SevenNet-0 (machine-learned potential) predicts that HgSnCO (R3m, #160) has a C44 of 31.40 GPa, a VRH Poisson's ratio of 0.337, a polycrystalline longitudinal elastic wave velocity vl of 4.370 km s⁻¹, a transverse acoustic velocity vT in polycrystalline form of 2.165 km s⁻¹ and a θD from elastic constants of 281.6 K. PET-OMat-S (machine-learned potential) gives Ni3Cu3Sn2 (P-6m2, #187) a C44 of 46.32 GPa. MACE-MPA-0 (machine-learned potential) gives BaAl2TiO6 (R-3, #148) a C44 of 17.28 GPa, a highest Gamma-point phonon wavenumber of the calculated cell of 630.1 cm-1, a VRH Poisson's ratio of 0.317, a polycrystalline longitudinal elastic wave velocity vl of 6.370 km s⁻¹, a transverse acoustic velocity vT in polycrystalline form of 3.295 km s⁻¹ and a θD from elastic constants of 456.0 K. DFT-PBEsol gives wurtzite cadmium sulfide (P63mc, #186) a C44 of 15.06 GPa, a VRH Poisson's ratio of 0.371, a polycrystalline longitudinal elastic wave velocity vl of 4.168 km s⁻¹, a transverse acoustic velocity vT in polycrystalline form of 1.890 km s⁻¹ and a θD from elastic constants of 217.8 K. Measurements on it find a C44 of 15 GPa, a Poisson's ratio of 0.38 (hexagonal, polycrystal, 293 K), a longitudinal speed of sound of 4.5 km/s (single crystal, 300 K, piezoelectrically active mode), a transverse speed of sound of 1.8 km/s (300 K) and a Debye temperature of 219 K (wurtzite, 0 K). PET-MAD-S 1.6 (machine-learned potential) predicts that ordered HgS0.5Se0.5 (P3m1, #156) has a C44 of 12.23 GPa, a VRH Poisson's ratio of 0.370, a polycrystalline longitudinal elastic wave velocity vl of 3.007 km s⁻¹, a transverse acoustic velocity vT in polycrystalline form of 1.366 km s⁻¹ and a θD from elastic constants of 151.1 K. MACE-MPA-0 (machine-learned potential) predicts that Ge7Si5 (R3) has a C44 of 41.08 GPa, a VRH Poisson's ratio of 0.257 and a Vickers hardness (empirical model) of 7.049 GPa. PET-OMat-S (machine-learned potential) gives Mo7RuN8 (P-3m1) a C44 of 138.2 GPa and a VRH Poisson's ratio of 0.294. MACE-MPA-0 (machine-learned potential) predicts that ordered CsBr0.5I0.5 (P4/mmm, #123) has a C44 of 3.48 GPa, a VRH Poisson's ratio of 0.290, a polycrystalline longitudinal elastic wave velocity vl of 2.074 km s⁻¹, a transverse acoustic velocity vT in polycrystalline form of 1.129 km s⁻¹ and a θD from elastic constants of 104.3 K. DFT-PBEsol predicts that Ga3PAsSb (P3m1, #156) (remark: doubtful) has a C44 of 34.11 GPa, a VRH Poisson's ratio of 0.264, a Vickers hardness (empirical model) of 5.546 GPa, a polycrystalline longitudinal elastic wave velocity vl of 4.736 km s⁻¹, a transverse acoustic velocity vT in polycrystalline form of 2.683 km s⁻¹ and a θD from elastic constants of 309.2 K. SevenNet-l3i5+D3(BJ) (machine-learned potential) gives InGa5P6 (P3m1) a C44 of 28.79 GPa. EAM (force field) predicts that CoAgCu2 (P4/mmm, #123) has a C44 of 58.05 GPa, a VRH Poisson's ratio of 0.354, a polycrystalline longitudinal elastic wave velocity vl of 4.299 km s⁻¹, a transverse acoustic velocity vT in polycrystalline form of 2.044 km s⁻¹ and a θD from elastic constants of 288.3 K. PET-OMAD-S (machine-learned potential) gives ordered InAs0.125P0.375Sb0.5 (P3m1, #156) a C44 of 18.30 GPa, a highest Gamma-point phonon wavenumber of the calculated cell of 295.8 cm-1 and a ΔH_mix relative to In2AsSb (P3m1) and In2PSb (P3m1) of -0.257 meV atom⁻¹.